Calculated properties

Q: What does PET-OMAD-S (machine-learned potential) give for a 2D sheet of germanium monosulfide (uniaxially strained in-plane by +1.2%, normal to a shortest lattice vector) (remark: without LO-TO splitting)?
A: The highest-frequency Γ mode without LO–TO splitting is 332 1/cm.

Task: estimate the r2SCAN meta-GGA result for BGaPSb in R3m (remark: without LO-TO splitting).
Answer: highest-frequency Γ mode without LO–TO splitting 689 1/cm

Q: What does PET-OMat-S (machine-learned potential) give for AgCuInPt in Pmmm (remark: without LO-TO splitting)?
A: The highest-frequency Γ mode without LO–TO splitting is 177 1/cm.

Task: estimate the optB88-vdW result for C2GePb in P-4m2 (remark: without LO-TO splitting).
Answer: highest-frequency Γ mode without LO–TO splitting 606 1/cm

Q: What does PET-OMAD-S (machine-learned potential) give for Al3As2P in P3m1 (remark: without LO-TO splitting)?
A: The highest-frequency Γ mode without LO–TO splitting is 423 1/cm.

Q: What does DFT (PBEsol) give for cubic HfO2 in Fm-3m (remark: doubtful; without LO-TO splitting)?
A: The highest-frequency Γ mode without LO–TO splitting is 587 1/cm.
Experiment gives HfO2 (P21/c) a highest zone-centre phonon of 773 cm⁻¹ (Raman scattering).

Task: estimate the DFT-LDA result for CdZnS2 in P-4m2 (remark: without LO-TO splitting).
Answer: highest-frequency Γ mode without LO–TO splitting 317 1/cm

Q: What does MACE-MPA-0 (machine-learned potential) give for ScInSi2O7 in C2 (remark: without LO-TO splitting)?
A: The highest-frequency Γ mode without LO–TO splitting is 1083 1/cm.